{"formula": "PbCl2", "case": "sheet, two layers, parallel, Cl over a deeper Cl", "xc": "rev-vdW-DF2", "lattice parameter a [Å]": 4.315, "⟨dNN⟩ [Å]": 2.920, "geometric thickness (center to center of the outermost atoms) [Å]": 8.815, "centre-to-centre interlayer spacing [Å]": 5.766}
{"formula": "ordered In0.5Ga0.5O", "case": "sheet, bilayer, one layer rotated by 180°, O directly above In", "xc": "optB88-vdW", "remark": "doubtful", "workfunction [eV]": 7.1}
{"formula": "half-Heusler DyPtBi", "xc": "PBE", "theoretical density [g/cc]": 12.08, "⟨dNN⟩ [Å]": 2.935, "lattice parameter a [Å]": 6.779, "mean interatomic distance between dysprosium and its 4 nearest neighbouring atoms [Å]": 2.935, "experiment": "a = 6.644 Å (single crystal)"}
{"formula": "HfNbCN", "sg": "P3m1", "xc": "r²SCAN", "average volume per atom [A^3/atom]": 11}
{"formula": "orthorhombic TiAlW4", "sg": "Cmmm", "case": "1/1 SL", "xc": "PBEsol", "mean interatomic distance between aluminum and its 8 nearest neighbouring atoms [Å]": 2.708}
{"formula": "SnBiSbTe4", "case": "sheet, bilayer, 180° twist, Te above subsurface Te", "xc": "PBEsol", "remark": "doubtful", "electron affinity (EA) [eV]": 4.4}
{"formula": "SnO2", "case": "sheet", "xc": "r²SCAN+D3(BJ)", "ionisation energy [eV]": 8.8}
{"formula": "InAlN2", "sg": "P3m1", "xc": "PBE", "computed bandgap energy [eV]": 1.0, "experiment": "Al0.5In0.5N (alloy, wurtzite, P63mc): optical gap = 2.56 eV (film, sputtered on sapphire, degenerate n-type 10^20-10^21 cm-3, Burstein-Moss shifted)"}
{"formula": "wurtzite HgTe", "xc": "PET-OMAD-S+D3(BJ) (machine-learned potential)", "average volume per atom [A^3/atom]": 33, "experiment": "HgTe (F-43m): volume = 33.85 Å³/atom (diffraction)"}
{"formula": "trigonal GeSe2", "sg": "P-3m1", "xc": "r²SCAN+rVV10", "remark": "doubtful", "density of states within about 0.4 eV of the Fermi energy [states/eV per atom]": 0.216}
{"formula": "TaSe2", "case": "sheet", "xc": "r²SCAN+rVV10", "computed bandgap energy [eV]": 0.0}
{"formula": "cubic SrTiO3", "xc": "LDA", "computed bandgap energy [eV]": 1.8, "experiment": "band gap = 3.25 eV (perovskite, ellipsometry)"}
{"formula": "monoclinic ordered Al0.5Ga0.5P0.5Sb0.5", "sg": "Pm", "case": "2/2 SL", "xc": "LDA", "average volume per atom [A^3/atom]": 24}
{"formula": "trigonal ordered Cd0.25Hg0.25Zn0.5S0.5Se0.5", "sg": "P3m1", "case": "2/2 SL", "xc": "r²SCAN", "theoretical density [g/cc]": 5.708, "⟨dNN⟩ [Å]": 2.419, "lattice parameter a [Å]": 4.080, "lattice parameter c [Å]": 26.88, "mean interatomic distance between mercury and its 4 nearest neighbouring atoms [Å]": 2.576, "mean interatomic distance between cadmium and its 4 nearest neighbouring atoms [Å]": 2.561}
{"formula": "cubic ordered Ba0.5Sr0.5HfO3", "sg": "Fm-3m", "xc": "LDA", "computed bandgap energy [eV]": 3.6}
{"formula": "BiSbSeTe2", "case": "sheet", "xc": "PBE+D3(BJ)", "formation enthalpy [eV per atom]": -0.2}
{"formula": "SnS2", "case": "sheet, bilayer, one layer rotated by 180°, S directly above Sn", "xc": "PBE+D3(BJ)", "interlayer binding energy Eb of the two sheets [J m⁻²]": 0.299}
{"formula": "tetragonal ordered Al0.5Ga0.5P", "sg": "P-4m2", "case": "1/1 SL", "xc": "PBEsol", "Hill shear modulus [GPa]": 47.66, "Young's modulus E in the Hill approximation [GPa]": 120.9, "polycrystalline Poisson's ratio ν (Hill average)": 0.268, "Vickers hardness predicted by an empirical model [GPa]": 7.196, "polycrystalline longitudinal sound velocity [km s⁻¹]": 6.857, "transverse acoustic velocity vT in polycrystalline form [km s⁻¹]": 3.859}
{"formula": "monoclinic ordered Al0.5Ga0.5PO4", "sg": "C2", "case": "2/2 SL", "xc": "LDA", "mean interatomic distance between gallium and its 4 nearest neighbouring atoms [Å]": 1.811, "mean interatomic distance between aluminum and its 4 nearest neighbouring atoms [Å]": 1.734}
{"formula": "cubic CsRbSnCl6", "sg": "F-43m", "case": "1/1 SL", "xc": "PBE", "electron band mass [mₑ]": 0.61}
{"formula": "orthorhombic HfNbVTiSi8", "sg": "Amm2", "case": "2/2 SL", "xc": "LDA", "remark": "doubtful: it includes the strain energy of another functional's geometry", "formation enthalpy [eV per atom]": -0.5}
{"formula": "orthorhombic ordered Hf0.5Ti0.5Ge", "sg": "Amm2", "xc": "PBEsol", "formation enthalpy [eV per atom]": -0.5}
{"formula": "hexagonal MnNiGe", "xc": "revPBE", "density of states within about 0.4 eV of the Fermi energy [states/eV per atom]": 0.662, "degree of spin polarisation around EF [%]": -19.98, "largest single-site spin moment (m_max) [Bohr magnetons]": 2.981}
{"formula": "NaAgCl2", "sg": "P4/nmm", "case": "4 + 4 superlattice", "xc": "r²SCAN", "directionally averaged hole effective mass (harmonic mean) [mₑ]": 0.812}
{"formula": "orthorhombic Ti2Cr2CN3", "sg": "Cmmm", "case": "1/1 SL", "xc": "LDA", "net spin moment [Bohr magnetons per atom]": 0.3}
{"formula": "Ge2P2Te", "case": "sheet", "xc": "r²SCAN+D3(BJ)", "remark": "doubtful: it includes the strain energy of another functional's geometry", "formation enthalpy [eV per atom]": 0.2}
{"formula": "CoNiTe4", "sg": "P-3m1", "case": "2 + 2 superlattice", "xc": "PBEsol", "formation enthalpy [eV per atom]": -0.3}
{"formula": "VTe2", "case": "sheet, two layers, turned 180°, Te over a hollow", "xc": "PBE", "computed bandgap energy [eV]": 0.0}
{"formula": "tetragonal Fe2Ni2Co", "sg": "P4/n", "case": "2/2 SL", "xc": "SevenNet-l3i5 (machine-learned potential)", "average volume per atom [A^3/atom]": 11}
{"formula": "hexagonal AlSbO4", "sg": "P63mc", "xc": "MS2", "remark": "doubtful: it includes the strain energy of another functional's geometry", "formation enthalpy [eV per atom]": -2.0}
{"formula": "MoS2", "case": "sheet, two layers, parallel, S over S", "xc": "HSE06", "computed bandgap energy [eV]": 2.2}
{"formula": "cubic LaAlO3", "xc": "PBEsol+D3", "electron band mass [mₑ]": 0.51}